Computed values

## ferroelectric LiTaO3 (R3c)
r2SCAN with the gap of HSE06, with independent particles results
optical constant k of the film at 532 nm: 0.00
thin-film refractive index (n) at λ = 532 nm: 2.14

## (10-12) Zn2SrAs2 surface (P-3m1)
DFT-r2SCAN results
surface energy: 0.62 J/m²

## Ga12BaO19 (P63mc)
DFT-HSE06 results
computed electronic band gap: 4.12 eV

## Li4Sr3Si2N6 (C2/m), (10-1) surface
DFT-r2SCAN results
surface energy: 1.10 J/m²

## BaCeN2 (P63/mmc)
DD-r2SCANH with spin-orbit coupling results
offset of the lowest direct gap above the band gap computed with DD-r²SCANH: 0.16 eV

## ordered RhIn0.75Ga0.25 (P4/mmm), pair: Ga In
a learned potential, in random cells that it relaxed and DFT didn't results
E_ord (MLIP energies, cells relaxed with the MLIP and not DFT): 17 meV per atom

## HgTeO3 (P-1), gap: HSE06, wavelength: 589, thickness: 500
an independent-particle absorption spectrum (r2SCAN, shifted to HSE06's gap) results
computed energy of the absorption threshold above the fundamental gap: 0.29 eV
refractive index n (λ = 589 nm): 2.21
birefringence (λ = 589 nm): 0.048

## monoclinic In2Ge2O7
DFT-r2SCAN results
crystal density: 5.66 g cm⁻³
formation energy with respect to competing phases: -5 meV per atom
cohesive energy: 4.79 eV atom⁻¹

## (310) VPtO4 surface (I41md)
DFT-r2SCAN results
surface energy: 1.02 J/m²

## AgOs2Pr5 (I4/mcm)
Meep, on r2SCAN results
image contrast of the mask's dense lines: 93.1 %
best focus (BF) difference between two pitches on the photomask: 12.4 nm

## AgRbCl4 (C2/c)
PBEsol, with the gap widened to HSE06's results
high-frequency dielectric constant with the band gap corrected to the HSE06 value: 3.8
static permittivity εs (HSE06-corrected band gap): 7.1

## GaHg2CuS4 (I-4)
DFT-HSE06 results
ω_max(Γ) in HSE06 without LO-TO splitting: 343 cm-1
HSE06 IIR of the most intense line: 1071 km/mol per formula unit
volume-normalised total infrared band strength at the HSE06 level: 14.33 km/mol per Å³
strongest IR line intensity normalized to the sum of all IR intensities, calculated with HSE06: 42 %
HSE06 frequency of the most intense IR mode: 231 cm-1

## pyrochlore Sn2La2O7, temperature: 300
DFT-r2SCAN results
phonon thermal conductivity κph in the direction where it is highest, from the Boltzmann equation with r2SCAN at 300 K: 7.46 W/mK
r2SCAN-BTE orientationally averaged lattice thermal conductivity at 300 K in the isotopically pure limit: 7.48 W/mK
four-phonon scattering fraction for heat-carrying modes at 300 K from the Boltzmann transport equation with r2SCAN: 5.1 %
phonon mean free path at 50% cumulative lattice thermal conductivity at 300 K (BTE, r2SCAN): 120.5 nm
r2SCAN phonon thermal conductivity in the a direction at 300 K from Boltzmann transport theory: 7.46 W/mK
b-axis κl at T = 300 K obtained by solving the BTE with the r²SCAN functional: 7.46 W/mK

## GaMg (I41/a)
DFT-r2SCAN results
volume per atom: 18.9 Å³/atom
experiment: volume 19.16 Å³/atom (diffraction)

## Cr4Zr2Si5 (Ibam)
DFT-r2SCAN results
modulus of rigidity (G): 109 GPa
tensile modulus: 254 GPa

## Ti3MnSe6 (R-3), start: HSE06
G0W0 from HSE06 results
G0W0 quasiparticle band gap with an HSE06 starting point: 0.00 eV